Computed values

ordered PdGe<sub>0.5</sub>Si<sub>0.5</sub> (Pmn2<sub>1</sub>, #31) by DFT-PBEsol → volume per atom 15.2 A^3/atom
ordered W<sub>0.75</sub>Mo<sub>0.25</sub>S<sub>2</sub> (P-6m2, #187), at 8 GPa by CHGNet 0.3.0+D3(BJ) (machine-learned potential) → volume per atom 15.9 A^3/atom
HfSnS<sub>4</sub> (Cmmm, #65), +0.75% biaxial strain parallel to (001) by MACE-MPA-0 (machine-learned potential) → volume per atom 23.2 A^3/atom
Pt<sub>3</sub>PdGe<sub>2</sub>Si<sub>2</sub> (Pm, #6), -0.8% strain applied along the [001] axis by PET-MAD-S 1.6 (machine-learned potential) → volume per atom 15.7 A^3/atom
ordered GaTe<sub>0.5</sub>Se<sub>0.5</sub> (P3m1, #156) by DFT (LDA) → volume per atom 26.0 A^3/atom
ordered Mg<sub>0.5</sub>Zn<sub>0.5</sub>O (Cm, #8), +1.5% strain applied along the [100] axis by DFT-PBE → volume per atom 12.3 A^3/atom
hafnium tetrachloride (P2/c, #13) by r²SCAN+D3(BJ) (remark: doubtful) → volume per atom 26.8 A^3/atom [lab value: volume 27.35 Å³/atom (diffraction)]
Ga<sub>6</sub>P<sub>5</sub>As (Pmm2, #25), +0.8% biaxial strain parallel to (100) by DFT-PBE → volume per atom 21.5 A^3/atom